formula, symmetry, method, mean atomic volume [Å³/atom], experiment
K2SrTc2O5F2, I4/mmm, HSE06, 13.8, -
Ag2RhHfO5, P2_1/m, r²SCAN, 13.2, -
Co4Sn5, C2/m, r²SCAN, 17.6, -
Cs4SiTe4, P-43m, r2SCAN+rVV10, 46.0, "Cs4SiTe4 (P-43n): volume 47.64 Å³/atom (293 K, diffraction)"